First-principles data

| Compound | Space group | System | Theory | Remark | Result | experiment |
|---|---|---|---|---|---|---|
| Ag3Sb | Pmm2, no. 25 | +1% (001) biaxial strain | r2SCAN meta-GGA | - | mean atomic volume 19.8 Å^3/atom | unstrained Ag3Sb (Pmm2): volume = 18.69 Å³/atom (diffraction) |
| wurtzite LiCl | - | shear strain of +4.5% between the [0001] and [11-20] directions | DFT (PBEsol) | - | average distance from each atom to its closest neighbor 2.351 angstrom; d_min(Cl–first shell) 2.351 angstrom; longest Cl bond length in the first coordination shell 2.361 angstrom | - |
| BaSe | Fm-3m, no. 225 | with the lattice vectors of SrSe | DFT (PBE) | - | average distance from each atom to its closest neighbor 3.148 angstrom; average nearest-neighbor distance at the 6-coordinate Ba site 3.148 angstrom | - |
| Pb2TiHfO6 | I4mm | - | DFT (PBEsol) | - | E_form -2.53 eV atom⁻¹ | - |
| ordered Sc0.25Ga0.25Al0.5N | P3m1, no. 156 | -1.5% (0001) biaxial strain | DFT (PBEsol) | - | calculated direct band gap 3.013 eV | - |
| Li2VNbO6 | R-3, no. 148 | - | PBE+U | - | directionally averaged hole effective mass (harmonic mean) 1.968 m_e | - |
| beta-AuMn | - | - | DFT (PBEsol) | not the ground state | stiffness matrix element C11 150.2 GPa; stiffness matrix element C12 125.4 GPa; stiffness matrix element C44 77.20 GPa; ν (Hill average) 0.370; polycrystalline longitudinal elastic wave velocity v_l 3.747 km/s; transverse wave speed c_T in a polycrystalline solid 1.704 km/s | - |
| ordered Ba0.5Sr0.5TiO3 | Cm, no. 8 | -1% [100] uniaxial strain | DFT (PBEsol) | - | longest Sr bond length in the first coordination shell 2.828 angstrom | - |
| AuGaO2 | P4mm, no. 99 | - | HSEsol | - | calculated electronic band gap 0.00 eV | - |
| LiCa3MgB3N6 | R-3m, no. 166 | +1.2% (0001) biaxial strain | DFT (PBEsol) | without LO-TO splitting | top zone-centre optical mode 1748 cm^-1 | - |
| RuNiGe2 | P4/mmm, no. 123 | shear strain of +3.6% between the [110] and [001] directions | r2SCAN meta-GGA | - | average DOS within approximately ±0.2 eV of the Fermi level 0.462 states/eV per atom; avg. Fermi velocity v_F 4.497 10⁵ m/s; strain energy E_s 1.664 meV/atom; shear stress component 1.188 GPa | - |
| ordered Ge0.125Si0.875 | R3m, no. 160 | +1.5% [0001] uniaxial strain | Tersoff (force field) | - | mean atomic volume 20.5 Å^3/atom | - |
| PtPdSi2 | Pmc21, no. 26 | - | DFT (PBEsol) | - | mean atomic volume 14.8 Å^3/atom | - |
| alpha-PbO2-type MgH2 | - | - | DFT (PBEsol) | - | mean atomic volume 9.8 Å^3/atom | MgH2 (P42/mnm): volume = 10.27 Å³/atom (diffraction) |
| Cs2PtI6 | Fm-3m, no. 225 | - | r2SCAN meta-GGA | - | electron effective mass m* 0.41 m_e | - |
| Bi2TiAlO6 | I4/m, no. 87 | at 3 GPa | DFT-LDA | - | mean atomic volume 10.9 Å^3/atom | - |